DFT results

GaNi2W in #123 was studied in DFT (PBEsol), where its cell volume per atom equals 12.4 A^3/atom.

Within DFT (PBEsol), CuBaPS4 in #82 (biaxially strained by +1.5% in the (001) plane) is found to have a cell volume per atom of 25.3 A^3/atom.

Within PET-MAD-S 1.6 (machine-learned potential), PdZn6Co in #123 (pressurized to 20 GPa) is found to have a cell volume per atom of 11.6 A^3/atom.

Al5RhTa in #123 was studied in PET-OMAD-S (machine-learned potential), where its cell volume per atom equals 15.9 A^3/atom.

Within WC, In in #139 is found to have a cell volume per atom of 25.8 A^3/atom. Experiment gives it a volume of 26.02 Å³/atom (diffraction).

LiNi4Sc in #216 was studied in DFT (r2SCAN), where its cell volume per atom equals 12.6 A^3/atom.

TbSF in #129 was studied in SevenNet-0 (machine-learned potential), where its cell volume per atom equals 16.6 A^3/atom. When it is measured, the volume is 16.55 Å³/atom (diffraction).

Within DFT (r2SCAN), GaNi2Co in #123 is found to have a cell volume per atom of 11.4 A^3/atom.

H2TeNF5 in #4 was studied in DFT-LDA, where its cell volume per atom equals 10.7 A^3/atom. Experiment gives it a volume of 12.69 Å³/atom (160 K, diffraction).

Al3InSb2As2 in #160 was studied in PBEsol0, where its cell volume per atom equals 26.7 A^3/atom.

CdGe3Se2Te2 in #160 was studied in SevenNet-0 (machine-learned potential), where its cell volume per atom equals 26.3 A^3/atom.

ScIrCoGe in F-43m (at 15 GPa) was studied in DFT (r2SCAN), where its cell volume per atom equals 13.4 A^3/atom.

Within hybrid DFT (HSE06), Al6RuCu5 in #65 is found to have a cell volume per atom of 13.2 A^3/atom.

Within DFT-LDA, Sr2TeI2 in #166 is found to have a cell volume per atom of 38.8 A^3/atom.

GaAgTe2 in #38 (-0.8% [010] uniaxial strain) was studied in PET-MAD-S 1.6 (machine-learned potential), where its cell volume per atom equals 31.3 A^3/atom. As measured, unstrained GaAgTe2 (I-42d) has a volume of 29.51 Å³/atom (diffraction).

Within rSCAN, TiHfGe2O8 in #82 (biaxially strained by +1.6% in the (001) plane) is found to have a cell volume per atom of 10.1 A^3/atom.

Within r²SCAN+D3(BJ), MoNbSe4 in #164 is found to have a cell volume per atom of 21.3 A^3/atom.

Within PET-MAD-S 1.6 (machine-learned potential), Zn6Cd2S5Te3 in #156 is found to have a cell volume per atom of 24.2 A^3/atom.

Within DFT (PBEsol), rutile VO2 in P42/mnm is found to have a cell volume per atom of 9.6 A^3/atom. Experimentally, it has a volume of 9.77 Å³/atom (diffraction).

Within DFT (PBEsol), In2Ni3 in #164 is found to have a cell volume per atom of 15.2 A^3/atom.

Within DFT-LDA, HfBaSe3 in #38 is found to have a cell volume per atom of 26.9 A^3/atom.

rhombohedral Bi in #166 (biaxially strained by +2% in the (10-10) plane) was studied in PET-OMAD-S (machine-learned potential), where its cell volume per atom equals 35.1 A^3/atom. Measurements on unstrained Bi (R-3m) find a volume of 35.07 Å³/atom (78 K, diffraction).

Within DFT (r2SCAN), RbNiO6I in P312 (at 1.5 GPa) is found to have a cell volume per atom of 14.9 A^3/atom.

Within PET-OMAD-S (machine-learned potential), ZrAg2Rb2Se4 in #21 (pressurized to 4 GPa) is found to have a cell volume per atom of 25.6 A^3/atom.

Within MACE-MPA-0 (machine-learned potential), Ag2Ni7 in #189 is found to have a cell volume per atom of 12.7 A^3/atom.

Within DFT (r2SCAN), AlCo6Ni in #123 is found to have a cell volume per atom of 11.1 A^3/atom.

Within DFT (PBEsol), AuBSe2 in #122 is found to have a cell volume per atom of 18.7 A^3/atom.

Within PET-OMAD-S+D3(BJ) (machine-learned potential), OCl2 in #141 (pressurized to 1 GPa) is found to have a cell volume per atom of 18.1 A^3/atom.

Pd8Pt in #139 was studied in DFT (r2SCAN), where its cell volume per atom equals 15.0 A^3/atom.

AlTa2W5 in Pm was studied in DFT (r2SCAN), where its cell volume per atom equals 16.3 A^3/atom.

Within rVV10, Sn6H16O4P2 in #2 is found to have a cell volume per atom of 15.0 A^3/atom.

Within MACE-MPA-0 (machine-learned potential), Pt2Cu3Al5 in P4/mmm (+3.6% uniaxial strain along [110]) is found to have a cell volume per atom of 14.0 A^3/atom.